AuV in P4/nmm (in the TiAu lattice) was studied in r²SCAN (remark: doubtful), where its mean Fermi velocity equals 3.420 10⁵ m/s.

Within r2SCAN+D3(BJ), Nb2AsP in Pc (+5.4% shear strain between [100] and [010]) is found to have an energy relative to the unstrained cell of 13.03 meV/atom and a shear stress of 4.628 GPa.

Within HSE06, caesium bismuth bromide perovskite ((0001) plane strained biaxially by -3%) is found to have a strain normal to the (0001) plane of 2.311 %.

Within HSE06, Zr2SnN in R-3m (remark: without LO-TO splitting) is found to have a top optical phonon of 533 cm⁻¹.

PPt$_{3}$Y in P4mm was studied in HSE06, where its energy of formation equals -1.20 eV per atom.

Within EV93, Zr3SSe5 in P3m1 is found to have a calculated band gap of 0.55 eV.

Al$_{3}$As$_{2}$GaNP in Amm2 was studied in SCAN (remark: doubtful: it includes the strain energy of another functional's geometry), where its energy of mixing from Al3GaN2As2 and Al3GaP2As2 in the Amm2 structure equals 89.72 meV/atom.

ZnNiP in I4/mmm (on the lattice of MgNiP) was studied in MVS, where its density of states within about 0.2 eV of the Fermi level equals 0.268 states/eV per atom.

GeN$_{4}$SnZn$_{2}$ in I$\bar{4}$ (-0.5% [001] uniaxial strain) was studied in r²SCAN, where its energy relative to the unstrained cell equals 0.127 meV/atom and its uniaxial stress, positive in tension equals -0.653 GPa.

Within HSEsol+SOC, ZrAl3-type Pd3In in I4/mmm is found to have a volume of 15.5 Å³ per atom.

CoCuW in Imm2 (in the WCoPt lattice) was studied in HISS, where its calculated band gap equals 0.00 eV.

Within RPA@r2SCAN, AgCuIn in I4mm (remark: doubtful: it includes the strain energy of another functional's geometry) is found to have an energy of formation of 0.00 eV per atom.

Within PBEsol, KPS2 in P-3m1 is found to have a refractive index at 193 nm of 0.708, an extinction coefficient at 193 nm of 1.685 and a long-wavelength refractive index (mean over directions) of 3.493.

NaMnCl3 in R-3 (-1.5% biaxial strain in the (11-20) plane) was studied in PBEsol, where its net moment equals 1.00 μB per atom.

Within DD-r2SCANH, H$_{4}$S$_{2}$SeTeY$_{4}$ in C2/m is found to have a calculated band gap of 2.99 eV.

Within GFN1-xTB (tight binding), As$_{3}$Ga$_{2}$In$_{2}$N in Cm is found to have a highest zone-centre vibration of the computed cell of 430.6 cm⁻¹.

Within HSE06+D3(BJ), In2GaTeSe2 in P3m1 is found to have a calculated smallest direct gap of 0.811 eV.

Within r²SCAN, MgSi$_{5}$ in P$\bar{6}$m2 is found to have a density of 3.024 g/cm³, a mean distance to the nearest neighbour of 2.664 Å, a lattice constant a of 2.848 Å, a lattice constant c of 12.87 Å and a mean distance from the Si site to its 12 nearest neighbours of 2.763 Å.

GaNPSb in P3m1 was studied in HSE06, where its bulk modulus equals 66 GPa.

Within PBEsol, HfO$_{8}$SiZr$_{2}$ in I$\bar{4}$2m (P = 15 GPa) is found to have a lowest optical phonon at the zone centre (negative if imaginary) of 137.0 cm⁻¹, a mean electronic relative permittivity of 4.924, a long-wavelength refractive index (mean over directions) of 2.219 and a birefringence (extraordinary less ordinary index) of -0.071.

Ba$_{2}$Cl$_{2}$HgO$_{2}$ in C2/m was studied in MACE-MPA-0+D3(BJ) (machine-learned potential), where its bulk modulus equals 39 GPa.

D019 Ir$_{3}$Mo was studied in MACE-MPA-0 (machine-learned potential), where its energy of formation equals -0.32 eV per atom.

Within HSE06+D3, At$_{2}$Zn in C2/c is found to have a volume of 43.4 Å³ per atom.

Within HSE06, LiSTeY in R$\bar{3}$m is found to have an energy of formation of -1.77 eV per atom.

Within LDA, Al3BN2P2 in P-4m2 (+1.6% biaxial strain in the (001) plane) is found to have a calculated band gap of 0.54 eV.

Within r²SCAN, zinc orthosilicate-III in Pnma ((010) plane strained biaxially by -1%) (remark: without LO-TO splitting) is found to have a top optical phonon of 1029 cm⁻¹.

Ba2ErPO6 in Fm-3m was studied in MACE-MPA-0 (machine-learned potential) (remark: without LO-TO splitting), where its top optical phonon equals 623 cm⁻¹.

Within MACE-MPA-0 (machine-learned potential), Mg$_{3}$O$_{5}$Zn$_{2}$ in C2/m ((010) biaxial strain, ε$_{∥}$ = +1.5%, ε$_{⊥}$ = 0) (remark: without LO-TO splitting) is found to have a top optical phonon of 507 cm⁻¹.

magnesium sulphide in P6$_{3}$mc (initial symmetry P63mc) was studied in PET-OMAD-S (machine-learned potential), where its bulk modulus equals 56 GPa. When MgS (Fm-3m) is measured, the bulk modulus is 78.9 GPa (powder, high-pressure equation of state).

h-boron nitride ([1$\bar{1}$00], [0001] shear strain component = +1.5%) was studied in rev-vdW-DF2 (remark: doubtful: the cell isn't fully relaxed), where its energy relative to the unstrained cell equals 0.035 meV/atom and its shear stress equals 0.086 GPa.

Within r²SCAN, In3GaSe4 in Cmcm is found to have a hole mass (harmonic mean over directions) of 0.447 m_e.

Within PET-OMat-S (machine-learned potential), Mg$_{4}$NiRh in Cmmm ((010) plane strained biaxially by -3%) is found to have a lowest optical phonon at the zone centre (negative if imaginary) of 125.8 cm⁻¹.